First-principles data

RuRh4Pt4 [I4/mmm], (100) surface, 4.1 Å film by HSE => calculated VBM–CBM gap 0.00 eV
orthorhombic ordered Cs₀.₅Rb₀.₅BrF [Cmcm] by HSE => calculated VBM–CBM gap 3.85 eV
tetragonal YFe₄As₂ [P4₂/mnm], (100) slab, 3.6-Å-thick slab by HISS => calculated VBM–CBM gap 0.00 eV
cubic VCrFeSi [F-43m], (110) slab, 8.0-Å-thick slab by PBEsol+DMFT => calculated VBM–CBM gap 0.00 eV
Au4AgSn [C2/m] by HSE => calculated VBM–CBM gap 0.00 eV
WSSe [Pm], sheet, 2 layers by HSE06+D3(BJ) => calculated VBM–CBM gap 1.81 eV; vs experiment: WSSe (P3m1): optical gap 1.9 eV (film, 1 layer, 0 K, photoluminescence)
trigonal Zr₂Pd₃NiAl₂ [P3m1], (11-20) slab, 10.5-Å-thick slab by r2SCAN+rVV10 => calculated VBM–CBM gap 0.00 eV
monoclinic CrFeCo₂ [C2/m] by r²SCAN => calculated VBM–CBM gap 0.00 eV
monoclinic TaMo₂S₃Se₃ [Cm] by HISS => calculated VBM–CBM gap 0.00 eV
rhombohedral TiV₂C₂ [R-3m], (11-20) slab, 8.8-Å-thick slab by HSE03 => calculated VBM–CBM gap 0.00 eV
GaAl2B2N5 [Imm2], (010) surface, 14.3 Å film by GGA-PBEsol => calculated VBM–CBM gap 2.06 eV
cubic V₃Co [Pm-3n] by r²SCAN => calculated VBM–CBM gap 0.00 eV
orthorhombic ordered FeCo₂Si₁.₅Ge₀.₅ [Pmm2] by GGA-PBEsol => calculated VBM–CBM gap 0.00 eV
monoclinic ordered Ga₀.₈Al₀.₂As₀.₂Sb₀.₈ [Cm], (010) slab, 8.5-Å-thick slab by HISS => calculated VBM–CBM gap 1.52 eV
YZn2Ge2 [Cmcm] by HSEsol => calculated VBM–CBM gap 0.00 eV
trigonal AcScTeO₆ [P312], (11-20) slab, 5.4-Å-thick slab by HSE => calculated VBM–CBM gap 4.05 eV
orthorhombic Pt₃Ni [Pmmm], (110) slab, 8.8-Å-thick slab by PBEsol+DMFT => calculated VBM–CBM gap 0.00 eV
trigonal Hf₂CuZn₆ [P-3m1] by BEEF-vdW => calculated VBM–CBM gap 0.00 eV
tetragonal LaPd₄Sn₆ [I-42m], (001) slab, 5.0-Å-thick slab by HSE => calculated VBM–CBM gap 0.00 eV
monoclinic Y₂Nb₂C₃ [C2/m], (001) slab, 10.9-Å-thick slab by WC => calculated VBM–CBM gap 0.00 eV
orthorhombic Sc₂CoRh₃Sn₂ [Fmmm] by HSE => calculated VBM–CBM gap 0.00 eV
monoclinic BaSeAs₂O₈ [C2/m] by BLYP+D3 => calculated VBM–CBM gap 1.85 eV
trigonal Mg₂Pd₃Sb [P-3m1], (11-20) slab, 6.8-Å-thick slab by HSE => calculated VBM–CBM gap 0.00 eV
monoclinic ordered Cs₀.₅K₀.₅AsF₄ [C2] by revTPSS => calculated VBM–CBM gap 4.85 eV